compound  symmetry  case  method  remark  result  measured
Sn3Si5Ge8  R3m  -  PBEsol  without LO-TO splitting  top zone-centre optical mode 387 cm⁻¹  -
ceria (CeO2)  Fm-3m  +0.8% uniaxial strain along [110]  PET-OMat-S (machine-learned potential)  -  ΔE vs. the undeformed cell 0.411 meV per atom; uniaxial normal stress (compression negative) 1.205 GPa  -
Ge3PTa4  C2  -  PBEsol  doubtful: the cell and its end members may not have kept one structure  mixing energy relative to TaGe and TaP in the I41md structure 2.686 meV per atom  -
K2O3Pb2  I2_13  -  vdW-DF3-opt2  -  V/N 21 Å³/atom  volume 21.31 Å³/atom (diffraction)
PbSiSn2  P3m1  at 4.5 GPa  PBEsol  -  V/N 29 Å³/atom  -
Cd3Se2Te  P3m1  +3% biaxial strain in the (0001) plane  rSCAN  -  V/N 32 Å³/atom  -
AcLaTl2SeS3  Pm  -  MACE-MPA-0 (machine-learned potential)  -  V/N 32 Å³/atom  -
Cd2HgS4Zn  Pmm2  -  optB88-vdW  doubtful  hole effective mass (harmonic mean over directions) 0.239 m_0  -
Na2SbTe4Y  P2/m  -  LDA  doubtful: it includes the strain energy of another functional's geometry  formation enthalpy -0.9 eV atom⁻¹  -
MgTi2Pd3  P4/mmm  -  r2SCAN  without LO-TO splitting  top zone-centre optical mode 268 cm⁻¹  -
Lu2SiO5  I41/amd  -  HISS+SOC  -  calculated Eg 5.8 eV  Lu2SiO5 (C2/c): optical gap 6.6 eV (8 K)
AsGaO4  F-43m  -  r2SCAN  -  εs 5  -